Formula & Space group & Case & Functional & Remark & Result & experimental value \\
\hline
rutile HfO2 & P4_2/mnm, tetragonal & - & GGA-PBEsol & - & G_VRH 103.0 GPa; polycrystalline Young's modulus (Hill) 267.6 GPa; total-energy difference E − E_Pca21 37.22 meV/atom; Poisson's ratio (Hill) 0.299 & HfO2 (P21/c): shear modulus = 109.2 GPa (powder, sonic resonance at room temperature); HfO2 (monoclinic, P21/c): Young's modulus = 240 GPa (298 K); HfO2 (phase not stated): Poisson's ratio = 0.2 \\
rock salt AgI & - & - & GGA-PBEsol & - & G_VRH 13.90 GPa; polycrystalline Young's modulus (Hill) 37.96 GPa; elastic stiffness c11 74.54 GPa; elastic stiffness c12 33.21 GPa; elastic stiffness c44 10.61 GPa & AgI (wurtzite, P63mc): shear modulus = 4.39 GPa (298 K, Hill average of measured single-crystal constants, ultrasonic pulse); AgI (β, P63mc): Young's modulus = 12 GPa \\
rhombohedral ordered AlAs0.5P0.5 & R-3m, rhombohedral & - & MACE-MPA-0 (machine-learned potential) & - & G_VRH 43.21 GPa; polycrystalline Young's modulus (Hill) 112.3 GPa; elastic stiffness c11 150.0 GPa; elastic stiffness c12 64.31 GPa; elastic stiffness c13 68.01 GPa; elastic stiffness c33 140.3 GPa & - \\
wurtzite GaN & - & - & GFN1-xTB (tight binding) & - & G_VRH 52.91 GPa; polycrystalline Young's modulus (Hill) 134.4 GPa; elastic stiffness c11 175.6 GPa; elastic stiffness c12 64.42 GPa; elastic stiffness c13 49.37 GPa; elastic stiffness c33 201.1 GPa & shear modulus = 118 GPa, Young's modulus = 308 GPa (single crystal), C11 = 374 GPa (wurtzite), C12 = 141 GPa (wurtzite, 300 K), C13 = 106 GPa (single crystal, 300 K), C33 = 390 GPa (wurtzite, 298 K) \\
PdRh2O4 & Fd-3m & - & MACE-MPA-0 (machine-learned potential) & - & G_VRH 14.10 GPa; polycrystalline Young's modulus (Hill) 41.12 GPa; elastic stiffness c11 174.5 GPa; elastic stiffness c12 160.9 GPa; elastic stiffness c44 22.92 GPa; Poisson's ratio (Hill) 0.459 & - \\
Pb2SnNb3O9 & P4/mmm & - & MACE-MPA-0 (machine-learned potential) & - & G_VRH 47.73 GPa; polycrystalline Young's modulus (Hill) 131.9 GPa; elastic stiffness c11 281.4 GPa; elastic stiffness c12 135.0 GPa; elastic stiffness c13 138.3 GPa; elastic stiffness c33 281.8 GPa & - \\
rutile GeO2 & P42/mnm & - & LDA & - & G_VRH 142.6 GPa; polycrystalline Young's modulus (Hill) 359.9 GPa; elastic stiffness c11 325.2 GPa; elastic stiffness c12 196.0 GPa; elastic stiffness c13 178.3 GPa & shear modulus = 150.8 GPa (rutile structure, 298 K, isotropic average), Young's modulus = 378 GPa (tetragonal), C11 = 337.2 GPa (rutile structure, 298 K), C12 = 188.2 GPa (rutile structure, 298 K), C13 = 187.4 GPa (single crystal, ultrasonics) \\
rhombohedral TaWMoP3 & R3, rhombohedral & - & SevenNet-0 (machine-learned potential) & - & G_VRH 64.82 GPa; polycrystalline Young's modulus (Hill) 176.8 GPa; elastic stiffness c11 255.2 GPa; elastic stiffness c12 158.6 GPa; elastic stiffness c13 208.3 GPa; elastic stiffness c33 368.7 GPa & - \\
B1 GaAs & - & - & GFN1-xTB (tight binding) & - & G_VRH 22.08 GPa; polycrystalline Young's modulus (Hill) 59.76 GPa; energy difference ΔE with respect to the zincblende phase 213.3 meV/atom & GaAs (F-43m): Young's modulus = 119 GPa (single crystal); GaAs (phase not stated): shear modulus = 46.6 GPa (isotropic average) \\
Mg2PI & R3m & - & PBE+D3 & - & G_VRH 9.87 GPa; polycrystalline Young's modulus (Hill) 26.42 GPa; elastic stiffness c11 64.42 GPa; elastic stiffness c12 33.45 GPa; elastic stiffness c13 9.67 GPa & - \\
rhombohedral ordered In0.75Al0.25P0.5Sb0.5 & R3m, rhombohedral & - & GGA-PBEsol & - & G_VRH 24.36 GPa; polycrystalline Young's modulus (Hill) 63.51 GPa; elastic stiffness c11 87.06 GPa; elastic stiffness c12 38.80 GPa; elastic stiffness c13 32.00 GPa; elastic stiffness c33 105.8 GPa & - \\
Nb6CN2 & P-3m1 & - & MACE-MPA-0 (machine-learned potential) & - & G_VRH 77.18 GPa; polycrystalline Young's modulus (Hill) 209.2 GPa; elastic stiffness c11 399.4 GPa; elastic stiffness c12 160.0 GPa; elastic stiffness c13 172.2 GPa; elastic stiffness c33 363.4 GPa & - \\
orthorhombic Ag5PdSn2 & Pmm2, orthorhombic & - & PET-OMAD-S (machine-learned potential) & - & G_VRH 32.58 GPa; polycrystalline Young's modulus (Hill) 88.65 GPa; Poisson's ratio (Hill) 0.360; polycrystalline P-wave velocity 3.783 km/s; polycrystalline transverse sound velocity 1.768 km/s; Debye temperature from elastic wave velocities 227.9 K & - \\
monoclinic In2GeSiO7 & Cm, monoclinic & - & MACE-MPA-0 (machine-learned potential) & - & G_VRH 51.87 GPa; polycrystalline Young's modulus (Hill) 137.3 GPa; Poisson's ratio (Hill) 0.323; polycrystalline P-wave velocity 6.202 km/s; polycrystalline transverse sound velocity 3.172 km/s; Debye temperature from elastic wave velocities 450.5 K & - \\
Li2FeO2 & Immm & - & MACE-MPA-0 (machine-learned potential) & doubtful: it relaxed to a cell whose proportions differ from the given one's by over 8% & G_VRH 41.35 GPa; polycrystalline Young's modulus (Hill) 105.4 GPa; Poisson's ratio (Hill) 0.274; polycrystalline P-wave velocity 6.538 km/s; polycrystalline transverse sound velocity 3.647 km/s; Debye temperature from elastic wave velocities 545.8 K & - \\
tetragonal Ge & P4_32_12, tetragonal & - & r²SCAN & - & G_VRH 55.04 GPa; polycrystalline Young's modulus (Hill) 128.4 GPa; Poisson's ratio (Hill) 0.167; estimated Vickers hardness (empirical correlation) 8.311 GPa; polycrystalline P-wave velocity 4.891 km/s & Ge (Fd-3m): shear modulus = 54.6 GPa, Young's modulus = 141 GPa (orientation average), Poisson's ratio = 0.27 (298 K), longitudinal speed of sound = 5.41 km/s; Ge (diamond, Fd-3m): Knoop hardness = 800 kgf/mm² (298 K) \\
KI & P63/mmc & at 1 GPa & GGA-PBE & - & G_VRH 6.14 GPa; polycrystalline Young's modulus (Hill) 16.26 GPa; elastic stiffness c11 20.03 GPa; elastic stiffness c12 13.04 GPa; elastic stiffness c13 11.68 GPa & KI (Fm-3m) at ambient pressure: shear modulus = 6 GPa; KI (NaCl structure, Fm-3m) at ambient pressure: Young's modulus = 15.34 GPa (polycrystal, 298 K, Voigt-Reuss-Hill average of single-crystal constants, from single-crystal elastic constants) \\
orthorhombic GaAlSbBi & Pmm2, orthorhombic & - & GGA-PBE & - & G_VRH 23.98 GPa; polycrystalline Young's modulus (Hill) 60.36 GPa; Poisson's ratio (Hill) 0.259; polycrystalline P-wave velocity 3.630 km/s; polycrystalline transverse sound velocity 2.071 km/s; Debye temperature from elastic wave velocities 216.4 K & - \\
monoclinic Ta2TiRuO8 & P2/m, monoclinic & - & SevenNet-l3i5 (machine-learned potential) & - & G_VRH 69.26 GPa; polycrystalline Young's modulus (Hill) 188.7 GPa & - \\
rhombohedral TiTaNi3Al3 & R3m, rhombohedral & - & PET-OMat-S (machine-learned potential) & - & G_VRH 47.72 GPa; polycrystalline Young's modulus (Hill) 129.0 GPa; elastic stiffness c11 220.8 GPa; elastic stiffness c12 126.0 GPa; elastic stiffness c13 86.35 GPa; elastic stiffness c33 264.2 GPa & - \\
trigonal Mn3Co6Zn2Sb & P-3m1, trigonal & - & PET-OMat-S (machine-learned potential) & - & G_VRH 84.52 GPa; polycrystalline Young's modulus (Hill) 215.9 GPa; elastic stiffness c11 303.7 GPa; elastic stiffness c12 98.84 GPa; elastic stiffness c13 80.37 GPa; elastic stiffness c33 325.8 GPa & - \\
trigonal RuRhCo2 & P3m1, trigonal & - & PET-OMat-S (machine-learned potential) & - & G_VRH 113.1 GPa; polycrystalline Young's modulus (Hill) 288.8 GPa; elastic stiffness c11 389.1 GPa; elastic stiffness c12 145.1 GPa; elastic stiffness c13 123.8 GPa; elastic stiffness c33 380.3 GPa & - \\
rhombohedral PbSrNF & R3m, rhombohedral & - & SevenNet-0 (machine-learned potential) & doubtful: it relaxed to a cell whose proportions differ from the given one's by over 8% & G_VRH 5.13 GPa; polycrystalline Young's modulus (Hill) 13.89 GPa; elastic stiffness c11 56.72 GPa; elastic stiffness c12 35.00 GPa; elastic stiffness c13 2.84 GPa; elastic stiffness c33 10.00 GPa & - \\
rhombohedral Cu2TiWO6 & R-3, rhombohedral & - & PET-MAD-S 1.6 (machine-learned potential) & - & G_VRH 82.06 GPa; polycrystalline Young's modulus (Hill) 218.2 GPa; elastic stiffness c11 343.8 GPa; elastic stiffness c12 177.5 GPa; elastic stiffness c13 155.4 GPa; elastic stiffness c33 273.2 GPa & - \\